Calculations on a sheet of 4H-CdI2 (P63mc) (1 layer) with HSE06@PBE yield a calculated band gap of 3.30 eV. When CdI2 (P63mc) is measured, the band gap is 3.2 eV (an indirect gap, at an unstated temperature, by optical absorption, on a single crystal).
With rigid-ion Morse (force field), we obtain for rhombohedral barium metatitanate (remark: doubtful) a volume of 12.8 Å³ per atom. When it is measured, the volume is 12.84 Å³/atom (diffraction).
Calculations on a (11-20) film of CsBiF6 (about 8 Å thick, with H for the outermost F) with DFT (PBEsol) yield a height between the outermost atoms of 7.845 Å and a distance from a replaced site to the nearest atom of the rest of the film of 1.773 Å.
Calculations on a neutral Te-on-Nb antisite (Te_{Nb}) in hexagonal NbWTe4 (P-6m2, No. 187) (24-atom host supercell, chemical potentials taken from the elemental phases) with PET-OMAD-S (machine-learned potential) (remark: doubtful: it includes the strain energy of another functional's geometry) yield a formation energy of 2.66 eV.
Calculations on monoclinic Cd2Zn2SSe3 (Pm, No. 6) with Stillinger-Weber (force field) yield a volume of 24.4 Å³ per atom.
With DFT-LDA, we obtain for a sheet of MgCl2 a mean in-plane Young's modulus of the sheet of 35.99 N/m.
With DFT-LDA, we obtain for tetragonal KFe2As2 (I4/mmm, No. 139) a density of states within about 0.2 eV of the Fermi level of 0.928 states/eV per atom, a spin polarisation near the Fermi level of -62.93 % and a largest spin moment on one atom of 0.709 μB.
Calculations on the (010) facet of monoclinic dicopper tin trisulfide (11.4 Å thick film) with DFT (PBE) yield a work function of 4.99 eV.
Calculations on a neutral S-on-Se antisite (S_{Se}) (site 2 of 3) in trigonal Mo3WS5Se3 (P3m1, No. 156) (36 atoms per supercell) with DFT-LDA yield a calculated widest gap near the Fermi level of 0.592 eV and a calculated gap between filled and empty levels of 0.592 eV.
With DFT-LDA, we obtain for vanadium at the W position in trigonal WSnS2Se2 (P3m1, No. 156) (1 of 4 replaced) a density of states within about 0.4 eV of the Fermi level of 0.286 states/eV per atom.
Calculations on a neutral Mg-on-Cr antisite (Mg_{Cr}) in magnesiochromite (magnesium chromite) (28-atom host supercell, chemical potentials taken from the elemental phases) with DFT (PBEsol) (remark: not the ground state) yield a formation energy of -1.75 eV.
Calculations on Ge3SiO8 (Pmmm) with r2SCAN meta-GGA (remark: doubtful: it includes the strain energy of another functional's geometry) yield a formation energy of -2.09 eV per atom.
With PET-OMat-S (machine-learned potential), we obtain for monoclinic Hf4Nb2C3N3 (Pm, No. 6) a volume of 11.8 Å³ per atom.
Calculations on neutral interstitial N (N_{i}) in delta′-niobium(III) nitride (N-rich environment, 36 atoms per supercell) with r2SCAN meta-GGA (remark: doubtful: it includes the strain energy of another functional's geometry) yield a formation energy of 5.23 eV.
Calculations on the (0001) facet of α-gallium sesquioxide (R-3c, No. 167) (9.1 Å thick film) with DFT (PBE) yield a surface energy of 0.89 J/m².
Calculations on NaBaIn2GaP4 (P-42m) with DFT (PBE) (remark: doubtful) yield a density of states within about 0.4 eV of the Fermi level of 0.098 states/eV per atom.
With DFT (PBE), we obtain for Ge substituting for As in a sheet of TaAsBr (25% Ge) a height between the outermost atoms of 4.215 Å, a mean distance from the doped site to its 3 nearest neighbours of 3.100 Å and a change in area per atom of -8.601 %.
With PET-OMAD-S (machine-learned potential), we obtain for the (010) facet of FeB-type zirconium monosilicide (3.8 Å thick film) a surface energy of 2.03 J/m².
Calculations on the (11-20) facet of hexagonal tungstia (P6/mmm, No. 191) (12.3 Å thick film) with DFT (PBE) yield an electron affinity of 6.26 eV. Experimentally, WO3 (P21/c) has an electron affinity of 6.4 eV.
Calculations on the (100) surface of TaNbC2 (C2/m) (17.8 Å film) with r2SCAN meta-GGA yield a density of states within about 0.2 eV of the Fermi level of 0.275 states/eV per atom.
Calculations on a sheet of rhombohedral Na2H6SnO6 (R-3, No. 148) (number of layers: 1) with PET-OMat-S+D3(BJ) (machine-learned potential) yield a cleavage energy of 0.55 J/m².
Calculations on rhombohedral aluminum(III) oxide (R-3, No. 148) with DFT (PBEsol) yield a calculated widest gap near the Fermi level of 5.789 eV and a calculated gap between filled and empty levels of 5.789 eV. Experiment gives Al2O3 (α (sapphire), R-3c) a band gap of 8.8 eV.
With SevenNet-l3i5 (machine-learned potential), we obtain for the (110) facet of orthorhombic CoNiB (Fmmm, No. 69) (7.1 Å thick film) a surface energy of 2.59 J/m².
Calculations on rocksalt silver monochloride with HSE06@PBE yield a calculated band gap of 2.35 eV. As measured, it has a band gap of 3.3 eV (rock-salt, indirect).